Calculated properties

RhGe (space group No. 62)
functional: RPBE
remark: doubtful: it includes the strain energy of another functional's geometry
ΔEf: -0.49 eV per atom
lab value: formation enthalpy = -110 kJ/mol (by direct synthesis calorimetry)

In3Ga3P5As (space group No. 8), 2/2 superlattice
functional: PBE
remark: doubtful: it includes the strain energy of another functional's geometry
ΔEf: -0.28 eV per atom

FeCoPt3PdNi2 (space group No. 25), 1/1 superlattice
functional: PBEsol
remark: doubtful: it includes the strain energy of another functional's geometry
ΔEf: -0.07 eV per atom

GeSb2Se4, 2D sheet, untwisted bilayer, Se over a subsurface Se site of the other layer
functional: rev-vdW-DF2
lattice constant a: 4.005 Å
average nearest-neighbour interatomic distance: 2.788 Å
geometric thickness (center to center of the outermost atoms): 23.57 Å
centre-to-centre interlayer spacing: 13.11 Å

TiVCo4Sn2 (space group P4/nmm), 2 + 2 superlattice
functional: PET-OMat-S (machine-learned potential)
B0: 164 GPa

FeMnB2 (space group No. 26)
functional: r2SCAN
net magnetization: 0.99 μB/atom
lab value: FeMnB2 (alloy, Pnma): saturation moment per atom = 0.6816 μB (magnetometry)

ordered Sc0.5Ga0.5YN2 (space group No. 166)
functional: optB88-vdW
electron effective mass: 0.32 m0

ErSc (space group No. 187)
functional: PBEsol
lattice constant a: 3.356 Å
lattice parameter c: 5.394 Å
density ρ: 6.698 g/cm³
average nearest-neighbour interatomic distance: 3.321 Å
mean separation ⟨d⟩ between erbium and its 12 closest neighbors: 3.338 Å

FeCoNi2B4 (space group Pmm2), 1 + 1 superlattice
functional: LDA
density ρ: 7.566 g/cm³
average nearest-neighbour interatomic distance: 1.929 Å
lattice constant a: 2.830 Å
lattice constant b: 2.977 Å
lattice parameter c: 7.176 Å
mean separation ⟨d⟩ between iron and its 7 closest neighbors: 2.095 Å

InGaNAs (space group No. 25)
functional: PBE
lattice constant a: 3.616 Å
lattice constant b: 3.893 Å
lattice parameter c: 5.527 Å
density ρ: 5.837 g/cm³
average nearest-neighbour interatomic distance: 2.211 Å
mean separation ⟨d⟩ between gallium and its 2 closest neighbors: 2.076 Å

TiMoSe4 (space group No. 187)
functional: rev-vdW-DF2
calculated E_gap: 0.00 eV

PtAu (space group No. 67), 2/2 superlattice
functional: PBEsol
calculated E_gap: 0.00 eV
lab value: Au0.5Pt0.5 (alloy): band gap = 0 eV (metallic, no gap)

Zn2PBr, 2D sheet, 2L, θ = 180°, Br atop P
functional: revPBE+D3(BJ)
remark: doubtful
E_vac − E_CBM: 3.92 eV

CsAlF4 (space group No. 119)
functional: PET-MAD-S 1.6 (machine-learned potential)
volume per atom: 19.2 Å³/atom
lab value: CsAlF4 (P-62m): volume = 16.12 Å³/atom (diffraction)

TaWSe2S2 (space group No. 156), 4/4 superlattice
functional: PBE+D3(BJ)
density of states N(E) averaged over approximately EF ± 0.4 eV: 0.366 states/eV per atom

Ta2SiS2, sheet, two layers, parallel, S over S
functional: PBE+D3(BJ)
calculated E_gap: 0.00 eV

TiSe2, sheet, two layers, parallel, Se over Ti
functional: LDA
calculated E_gap: 0.00 eV

BiSbSeTe2, 2D sheet, bilayer, parallel stacking, Te over Se
functional: PBE+D3
remark: doubtful
VBM depth below vacuum: 4.85 eV

CrPCl, 2D sheet
functional: r2SCAN+rVV10
remark: doubtful
VBM depth below vacuum: 6.81 eV

ordered RbLiSe0.5S0.5 (space group No. 11), 2/2 superlattice
functional: r2SCAN
ΔEf: -1.40 eV per atom

ordered Hf0.5Ti0.5 (space group No. 187), 1/1 superlattice
functional: PET-MAD-S 1.6 (machine-learned potential)
volume per atom: 20.1 Å³/atom

ordered In0.5Al0.5N (space group No. 31)
functional: HSE06@PBE
calculated E_gap: 2.00 eV
lab value: In0.5Al0.5N (alloy, wurtzite, P63mc): optical gap = 2.56 eV (film, sputtered on sapphire, degenerate n-type 10^20-10^21 cm-3, Burstein-Moss shifted)

GaZnSb (space group No. 216)
functional: PBEsol
ΔEf: 0.18 eV per atom

MnCoAs2P2 (space group P2/m), 1 + 1 superlattice
functional: PBEsol
ΔEf: -0.42 eV per atom